First-principles data

Task: estimate the PET-OMAD-S+D3(BJ) (machine-learned potential) result for RbBr (R3m).
Answer: arithmetic mean of the Voigt and Reuss shear moduli 6.11 GPa, VRH-averaged elastic modulus E 16.20 GPa, Poisson's ratio (Hill) 0.327, isotropic aggregate V_P 2.550 km s⁻¹, isotropic aggregate V_S 1.293 km s⁻¹ and Debye temperature from elastic constants 128.8 K
In experiments on RbBr (Fm-3m), the Young's modulus is 17 GPa (polycrystal, 298 K), the transverse speed of sound is 1.403 km/s (isotropic speed) and the Debye temperature is 130 K (298 K, from elastic constants). In experiments on RbBr (NaCl structure, Fm-3m), the shear modulus is 6.46 GPa (polycrystal, 298 K, Voigt-Reuss-Hill average of single-crystal constants, from single-crystal elastic constants) and the longitudinal speed of sound is 2.587 km/s (polycrystal, derived from elastic constants and density, VRH average). In experiments on RbBr (rock salt, Fm-3m), the Poisson's ratio is 0.301 (single crystal, 300 K, Hill average of measured single-crystal constants, ultrasonic pulse).

Task: estimate the PBEsol result for the (101) surface plane of PtTa (P4/mmm, no. 123) (film 4.6 angstroms in thickness).
Answer: surface energy 2.35 J/m2

Q: What does PBEsol give for a Zn atom occupying a Cd lattice site (Zn_Cd) in cadmium silicon phosphide (I-42d, no. 122) (x_Zn = 25%)?
A: The calculated widest band gap in the vicinity of the Fermi level is 1.220 eV and the calculated ε(lowest unoccupied) − ε(highest occupied) is 1.220 eV.
When undoped CdSiP2 (I-42d) is measured, the band gap is 2.2 eV.

Q: What does r2SCAN+rVV10 give for IrCo2Ga (F-43m)?
A: The net magnetic moment μ is 0.95 μB per atom.

Q: What does r²SCAN give for ZnLa2Mg (Fm-3m, no. 225)?
A: The unit cell dimension a is 7.716 Å.

Q: What does LDA give for Ga3PdCa3Ge2 (P31m, no. 157)?
A: The DOS within ~0.4 eV of E_F is 0.369 states/eV per atom.

Q: What does HSE12+SOC give for Lu2HfIn5 (Cmmm)?
A: The DOS within ~0.4 eV of E_F is 0.478 states/eV per atom and the mixing enthalpy with respect to Cmmm Lu3In5 and Cmmm Hf3In5 is 27.08 meV per atom.

Q: What does HSE06 give for a neutral I vacancy (Vac_I) in VCsI3 (P6_3/mmc, no. 194) (30-atom simulation cell) (remark: not the ground state)?
A: The average nearest-neighbor outward relaxation at the defect site is 0.007 Å and the maximum displacement of a host atom from its unrelaxed position is 0.188 Å.